Pb3C2Ge [P3m1, trigonal] / PET-MAD-S 1.6 (machine-learned potential) / wavenumber of the lowest-lying optical phonon at the Brillouin zone centre (negative if imaginary) 33.35 cm-1
Zr3HfS8 [P-4m2, tetragonal] / GGA-PBEsol (remark: without LO-TO splitting) / ω_max(Γ) 372 cm-1
InAlP2 [R-3m] / MACE-MPA-0 (machine-learned potential) / formation energy per atom -0.17 eV atom⁻¹
Sr3ZnFe2O6 [P4/mmm] / GGA-PBE / electronic density of states near the Fermi level (within about 0.4 eV) 0.321 states/eV per atom / electron spin polarization in an energy window around EF -63.77 % / largest local spin magnetic moment μ_spin 3.111 Bohr magnetons
CoPdGe2Si2 [R-3m, rhombohedral] / SevenNet-l3i5 (machine-learned potential) / G_VRH 14.44 GPa / Young's modulus (Voigt–Reuss–Hill average) 41.38 GPa / elastic stiffness c11 126.9 GPa / elastic stiffness c12 100.1 GPa / elastic stiffness c13 90.59 GPa / elastic stiffness c33 115.5 GPa
Co4GeSi [P-6m2] / r2SCAN+rVV10 / mean atomic volume 10.7 A^3/atom
NaHgNiF6 [P-31c, trigonal] / PBE+U / largest local spin magnetic moment μ_spin 2.310 Bohr magnetons
GeSi4C5 [I-4m2, tetragonal] / vdW-DF-C09 / mean atomic volume 10.9 A^3/atom
ScInN2 [P4/mmm, tetragonal] / GGA-PBEsol (remark: doubtful) / static εr 61.1
GaAl3O6 [Cm], -2% biaxial strain in the (100) plane / GGA-PBE / longest Ga–X distance (X = first-shell neighbor) 2.080 angstrom / strain perpendicular to the (100) plane 2.235 %
SnPb [Fm-3m, cubic], on the lattice of SnSb / GGA-PBE / Hill-averaged Poisson ratio 0.404
TiVGa5 [Pmc21, orthorhombic], +1% biaxial strain in the (010) plane / r2SCAN meta-GGA / mean atomic volume 16.0 A^3/atom
TiSn2S4Se2 [P-3m1, trigonal] / DFT-LDA (remark: doubtful: it includes the strain energy of another functional's geometry) / formation energy per atom -0.71 eV atom⁻¹
MnBiTe3 [C2/m, monoclinic] / DFT-LDA / largest local spin magnetic moment μ_spin 3.316 Bohr magnetons
Al4P3As [R3m] / GGA-PBEsol / mean atomic volume 21.1 A^3/atom
AuCu3-type ThSn3 [Pm-3m, cubic] / r2SCAN meta-GGA / formation energy per atom -0.42 eV atom⁻¹
B-Ta2O5 [C2/c], +0.75% biaxial strain in the (010) plane / HSE06@PBE / calculated direct band gap 5.158 eV; vs expt.: unstrained Ta2O5 (Amm2): band gap 4.0 eV (powder, diffuse reflectance)
L11 PtPd / GGA-PBEsol / mean atomic volume 14.7 A^3/atom
Pb2CoHgO4 [P4/mmm, tetragonal] / GGA-PBEsol / a 3.702 angstrom / cell length c 9.439 angstrom / D_calc 9.474 g/cm3 / average nearest-neighbour interatomic distance 2.174 angstrom
W2MoCrC4 [Pmm2, orthorhombic], Pmm2 order with 22% unlike pairs / r2SCAN meta-GGA / a 2.881 angstrom / length of lattice vector b 5.559 angstrom / cell length c 4.973 angstrom / D_calc 11.76 g/cm3 / average nearest-neighbour interatomic distance 2.140 angstrom
WMo3S3Se5 [P3m1], -3.6% biaxial strain in the (0001) plane / DFT-LDA (remark: doubtful: the gap is so narrow that the bands may be inverted) / directionally averaged hole effective mass (harmonic mean) 1.732 m0
KHSO4 [P21/c, monoclinic] / GGA-PBEsol / mean atomic volume 14.2 A^3/atom; vs expt.: KHSO4 (Pbca): volume 13.96 Å³/atom (294 K, diffraction)
Er2MnS4 [P21] / GGA-PBE / a 3.759 angstrom / length of lattice vector b 12.76 angstrom / cell length c 6.427 angstrom / conventional unit cell angle β 106.9 degrees
HfZrTa3NbC6 [Cm, monoclinic], +2.25% uniaxial strain along [001], other dimensions held / r2SCAN+rVV10 / electronic density of states near the Fermi level (within about 0.4 eV) 0.292 states/eV per atom
ScFeTe3 [Pm-3m] / AM05 / electronic density of states near the Fermi level (within about 0.2 eV) 1.583 states/eV per atom / electron spin polarization in an energy window around EF -54.62 % / largest local spin magnetic moment μ_spin 2.244 Bohr magnetons
W2SSeTe2 [P3m1, trigonal], at 0.5 GPa / GW (G₀W₀@PBE) / calculated VBM–CBM gap 1.00 eV
YSc3B4O12 [R32, rhombohedral] / GGA-PBE (remark: doubtful: it includes the strain energy of another functional's geometry) / formation energy per atom -3.09 eV atom⁻¹
In2PAs [P-4m2] / GGA-PBE / bulk elastic modulus 54 GPa
RbCuSe [F-43m, cubic] / GGA-PBE / formation energy per atom -0.06 eV atom⁻¹
Mo4SeTe7 [Pm], +0.5% uniaxial strain along [100] / PBE+D3(BJ) / electronic density of states near the Fermi level (within about 0.4 eV) 0.375 states/eV per atom / strain energy 0.177 meV per atom / σ (uniaxial, tension positive) 0.568 GPa
MoPtNiAl3 [Amm2, orthorhombic] / SCAN / electronic density of states near the Fermi level (within about 0.2 eV) 0.502 states/eV per atom
FeSi [P213, cubic], on the lattice of RuSi / GGA-PBE / electronic density of states near the Fermi level (within about 0.2 eV) 0.902 states/eV per atom / electron spin polarization in an energy window around EF -75.96 % / largest local spin magnetic moment μ_spin 1.195 Bohr magnetons